PBEsol gives Ba₂ScBiO₆ (space group R3̄) a lowest Γ-point phonon frequency excluding acoustic modes (imaginary reported as negative) of 15.42 cm-1, a ⟨ε_∞⟩ of 5.181 and a n_avg (long-wavelength limit, mean over directions) of 2.276.
LDA gives LiInTe₂ (space group P3̄m1) a lowest Γ-point phonon frequency excluding acoustic modes (imaginary reported as negative) of 87.50 cm-1.
r2SCAN predicts that CrMn₂Ni (space group P4/mmm) (+1.5% axial strain along [100] at fixed cross-section) (remark: doubtful) has a lowest Γ-point phonon frequency excluding acoustic modes (imaginary reported as negative) of 172.5 cm-1.
SevenNet-l3i5 (machine-learned potential) gives Ga7P2As2Sb3 (space group R3m) a lowest Γ-point phonon frequency excluding acoustic modes (imaginary reported as negative) of 27.95 cm-1.
PET-OMat-S (machine-learned potential) gives Ru5Ni (space group P-6m2) (at 5 GPa) a lowest Γ-point phonon frequency excluding acoustic modes (imaginary reported as negative) of 84.14 cm-1.
r2SCAN predicts that V2Ni4Al3Ga3 (space group I4/mmm) has a lowest Γ-point phonon frequency excluding acoustic modes (imaginary reported as negative) of 119.0 cm-1.
vdW-DF-C09 predicts that rock-salt InP (+1% biaxial (110) strain at constant perpendicular cell length) has a lowest Γ-point phonon frequency excluding acoustic modes (imaginary reported as negative) of 152.8 cm-1.
BEEF-vdW gives KSnH (space group Ama2) a lowest Γ-point phonon frequency excluding acoustic modes (imaginary reported as negative) of 34.59 cm-1.
HSE06+D3 predicts that SiCl4 (space group I-42m) has a lowest Γ-point phonon frequency excluding acoustic modes (imaginary reported as negative) of 43.82 cm-1.
PBEsol predicts that Na2AgAsO4 (space group I-4) has a lowest Γ-point phonon frequency excluding acoustic modes (imaginary reported as negative) of -38.17 cm-1, a ⟨ε_∞⟩ of 3.404, a n_avg (long-wavelength limit, mean over directions) of 1.845 and a n_e − n_o of -0.049.
r2SCAN gives Si₆CSn₂Ge₃ (space group C2) (biaxial ε_∥ = +0.8%, (001) plane) a lowest Γ-point phonon frequency excluding acoustic modes (imaginary reported as negative) of 81.44 cm-1.
PBEsol gives NiAs-type PtSn (+1.6% biaxial (112̄0) strain at constant perpendicular cell length) a lowest Γ-point phonon frequency excluding acoustic modes (imaginary reported as negative) of 69.56 cm-1.
WC predicts that LiAgGa₂S₄ (space group I4̄2m) (biaxial ε_∥ = +2.4%, (001) plane) has a lowest Γ-point phonon frequency excluding acoustic modes (imaginary reported as negative) of 60.23 cm-1.
LDA predicts that Rb₂CaMgBi₂ (space group P4̄m2) has a lowest Γ-point phonon frequency excluding acoustic modes (imaginary reported as negative) of 49.99 cm-1.
HSE06+D3 gives Ga4Te3Se (space group P3m1) (+2.25% shear strain between [0001] and [11-20]) a lowest Γ-point phonon frequency excluding acoustic modes (imaginary reported as negative) of 11.78 cm-1.
r2SCAN gives CdP₂ (space group I4₁22) a lowest Γ-point phonon frequency excluding acoustic modes (imaginary reported as negative) of 65.85 cm-1, an average κ_L at 300 K of 5.498 W/(m·K), a κ_L (⊥ c, 300 K) of 4.599 W/(m·K), a lattice thermal conductivity κ_L along c at 300 K of 7.295 W/(m·K) and a directionally averaged lattice thermal conductivity at 300 K without isotope scattering of 5.600 W/(m·K). Measurements on CdP2 (P43212) find a thermal conductivity of 15 W/(m K) (single crystal, 300 K).
PET-OMAD-S+D3(BJ) (machine-learned potential) predicts that stannite Cu₂CdSiTe₄ has a lowest Γ-point phonon frequency excluding acoustic modes (imaginary reported as negative) of 35.46 cm-1.
LDA predicts that SiBr₄ (space group I4̄2m) has a lowest Γ-point phonon frequency excluding acoustic modes (imaginary reported as negative) of 40.09 cm-1.
SevenNet-0 (machine-learned potential) gives Rb₂K₃NaO₂Te (space group Pmm2) a lowest Γ-point phonon frequency excluding acoustic modes (imaginary reported as negative) of 49.49 cm-1.
r2SCAN gives ordered Sr₀.₅Ca₀.₅ZnCl₄ (space group I4̄) ([001]–[110] shear strain: +3.6%) a lowest Γ-point phonon frequency excluding acoustic modes (imaginary reported as negative) of 63.02 cm-1, a ⟨ε_∞⟩ of 3.072 and a n_avg (long-wavelength limit, mean over directions) of 1.753.
PET-OMat-S+D3(BJ) (machine-learned potential) gives CuHg₂AlS₄ (space group I4̄2m) a lowest Γ-point phonon frequency excluding acoustic modes (imaginary reported as negative) of 39.65 cm-1.
r²SCAN+D3(BJ)-ATM predicts that ordered Sr₀.₅Ca₀.₅O (space group I4₁/amd) ([110] axis strained uniaxially by +1.5%) has a lowest Γ-point phonon frequency excluding acoustic modes (imaginary reported as negative) of 139.3 cm-1, a ⟨ε_∞⟩ of 3.527 and a n_avg (long-wavelength limit, mean over directions) of 1.878.
vdW-DF-cx predicts that SrSnS₃ (space group C2/m) has a lowest Γ-point phonon frequency excluding acoustic modes (imaginary reported as negative) of -58.67 cm-1.
MACE-MPA-0 (machine-learned potential) gives BaCa₂MgO (space group P4/mmm) a lowest Γ-point phonon frequency excluding acoustic modes (imaginary reported as negative) of 72.13 cm-1.